Calculated properties

When Cd2InPN4 (Pmn21) is calculated with DFT-PBEsol, the atomic volume is 13.3 Å3/atom.
When indium oxide (C2/m) is calculated with PET-OMat-S (machine-learned potential), the atomic volume is 12.8 Å3/atom. In experiments on In2O3 (R-3c), the volume is 12.61 Å³/atom (diffraction).
We ran PET-OMat-S (machine-learned potential) on FeSr2O3 (Immm) and found that its atomic volume is 15.4 Å3/atom.
We ran DFT (LDA) on BiGaS2 (P2/c) and found that its atomic volume is 21.8 Å3/atom.
We ran DFT (LDA) on 1T-zirconium disulfide and found that its atomic volume is 21.0 Å3/atom.
We ran BEEF-vdW on WMo2Cr (F-43m) and found that its atomic volume is 14.9 Å3/atom.
When ZnRu3 (P-6m2) (biaxial ε_∥ = +1%, (10-10) plane) is calculated with HISS, the atomic volume is 13.4 Å3/atom.
We ran PET-MAD-S 1.6 (machine-learned potential) on Sc2AuIn (P4/mmm) and found that its atomic volume is 20.9 Å3/atom.
When MnVNb2 (Fm-3m) is calculated with SCAN, the atomic volume is 14.9 Å3/atom.
We ran DFT-r2SCAN on Ni2PdMoGe2 (P4mm) and found that its atomic volume is 13.5 Å3/atom.
When SnSi7 (Amm2) (ε_[001] = +2.25%, uniaxial) is calculated with PET-MAD-S 1.6 (machine-learned potential), the atomic volume is 22.0 Å3/atom.
When ZnAg2SiS2Te2 (C2) is calculated with TM, the atomic volume is 23.8 Å3/atom.
When Ga5PdSc (P4/mmm) is calculated with MS1, the atomic volume is 17.1 Å3/atom.
We ran DFT-HSE06 on TaCo2B2 (I4/mmm) (-1.5% biaxial strain in the (110) plane) and found that its atomic volume is 9.2 Å3/atom.
We ran PET-OMAD-S (machine-learned potential) on indium arsenate (I41/amd) and found that its atomic volume is 12.4 Å3/atom.
We ran DFT-PBEsol on TlAsTe2 (R3m) and found that its atomic volume is 29.6 Å3/atom.
We ran MACE-MPA-0 (machine-learned potential) on silicon-III and found that its atomic volume is 18.4 Å3/atom. Experimentally, Si (Ia-3) has a volume of 18.26 Å³/atom (diffraction).
When Hg4STe3 (P3m1) is calculated with DFT (LDA), the atomic volume is 31.5 Å3/atom.
When AlScN2 (R-3m) (biaxial ε_∥ = +2%, (0001) plane) is calculated with DFT-PBEsol, the atomic volume is 10.1 Å3/atom.
When CaKCsBrI3 (Imm2) is calculated with DFT (LDA), the atomic volume is 41.6 Å3/atom.
We ran optB88-vdW on AgIrPt2 (Pmmm) and found that its atomic volume is 15.9 Å3/atom.
We ran DFT-PBEsol on Ru2MoW3 (P4/mmm) and found that its atomic volume is 15.0 Å3/atom.
When CuPd2Pt (Cmmm) is calculated with DFT-r2SCAN, the atomic volume is 14.2 Å3/atom.
We ran DFT-HSE06 on Z phase (CrNbN) and found that its atomic volume is 10.9 Å3/atom. Measurements on it find a volume of 11.36 Å³/atom (diffraction).
When InAl4Sb5 (Imm2) (+1.5% biaxial strain in the (001) plane) is calculated with DFT-r2SCAN, the atomic volume is 31.0 Å3/atom.
When MoRbSeO6 (P312) is calculated with PBEsol+U, the atomic volume is 15.9 Å3/atom.
We ran MACE-MPA-0 (machine-learned potential) on MgCN2 (R-3m) (at 16 GPa) and found that its atomic volume is 10.0 Å3/atom.
When PbBaSO6 (P312) is calculated with DFT-PBEsol, the atomic volume is 14.5 Å3/atom.
When Ta7Ti (P4/mmm) is calculated with DFT-PBEsol, the atomic volume is 17.5 Å3/atom.
We ran PET-OMAD-S (machine-learned potential) on BiCdInBr5Cl (P1) and found that its atomic volume is 34.1 Å3/atom.
We ran DFT-HSE06 on Al3Cu2Y (P6/mmm) and found that its atomic volume is 16.7 Å3/atom.
When CdCaOSe (P63mc) is calculated with MACE-MPA-0+D3(BJ) (machine-learned potential), the atomic volume is 20.7 Å3/atom.